Computed values

According to TASK, ordered Zn0.5Cd0.5SnO3 (R3, no. 146) has a calculated VBM–CBM gap of 2.51 eV. According to HSE06 hybrid DFT, BaHfAs2O8 (C2/m, no. 12) has a calculated VBM–CBM gap of 6.06 eV. At the vdW-DF2 level, ordered Ga0.5Al1.5NP (P3m1, no. 156) shows a calculated VBM–CBM gap of 0.00 eV. According to GW (G₀W₀@PBE), Ga3BP3Sb (Amm2, no. 38) has a calculated VBM–CBM gap of 1.41 eV. At the HSE06 hybrid DFT level, tantalum disilicide (TaSi2) (Fddd, no. 70) (+6.75% shear, axes [100] and [001]) shows a calculated VBM–CBM gap of 0.00 eV. In experiments on unstrained TaSi2 (P6422), the band gap is 0 eV (a metal, no gap). According to HSE06 hybrid DFT, Ti2HfC (P63/mmc, no. 194) (in the Ti2AlC lattice) has a calculated VBM–CBM gap of 0.00 eV. According to rVV10, Zr3STe5 (P3m1, no. 156) has a calculated VBM–CBM gap of 0.00 eV. At the DFT (PBEsol) level, YNiAuZn (R3m, no. 160) (+0.75% isotropic strain within the (0001) plane) shows a calculated VBM–CBM gap of 0.00 eV. According to TASK, Sc3In2AlN6 (P-3m1, no. 164) has a calculated VBM–CBM gap of 2.38 eV. According to r2SCAN meta-GGA, RuPt2Al4 (R-3m, no. 166) has a calculated VBM–CBM gap of 0.00 eV. At the v2-sregTM level, Li2ScTlS2Se2 (P1) (-1.5% uniaxial strain along [010]) shows a calculated VBM–CBM gap of 1.82 eV. According to AM05, La2AgSn (Fm-3m, no. 225) has a calculated VBM–CBM gap of 0.00 eV.